Simulation summary

compound & symmetry & case & method & remark & work function Φ [eV] & measured \\
\hline
TaInSe₂ (112̄0) & P6̄m2, No. 187 & 8.5 Å thick layer & PBEsol & - & 4.25 & - \\
tin (100) & Imma, No. 74 & 11.5 Å thick layer & PBEsol & - & 3.97 & Sn (I41/amd): work function 4.4 eV ((100) face) \\
RuRh (001) & C2/m, No. 12 & 16.5 Å thick layer & PBEsol & - & 5.14 & - \\
ZrPtGe₂ (100) & Pmn2₁, No. 31 & 4.1 Å thick layer & PBE & - & 4.50 & - \\
TiTaSi₄ (010) & Amm2, No. 38 & 5.3 Å thick layer & PW91 & - & 4.66 & - \\
CaF2-type iron disilicide (111) & - & 6.2 Å thick layer & PBE & - & 5.07 & FeSi2 (Cmce): work function 4.7 eV (film, ultraviolet photoelectron spectroscopy) \\
D022 VNi₃ (100) & - & 3.5 Å thick layer & r2SCAN & - & 4.86 & - \\
PtCu & P-6m2 & (11-20) surface, 8.2 Å film & optB88-vdW & - & 5.25 & - \\
hcp manganese (0001) & P6₃/mmc, No. 194 & 12.0 Å thick layer & r2SCAN & doubtful & 5.02 & Mn (I-43m): work function 3.83 eV (recommended value) \\
D023 hafnium trialuminide (100) & - & 5.9 Å thick layer & PBE & - & 4.40 & - \\
PdNi (101̄1) & R3̄m, No. 166 & 4.6 Å thick layer & PBE & - & 4.98 & - \\
In₂Al₂Se₃Te₃ & Pm, No. 6 & 2D form, layer count 1 & PBE+D3(BJ) & doubtful & 5.21 & - \\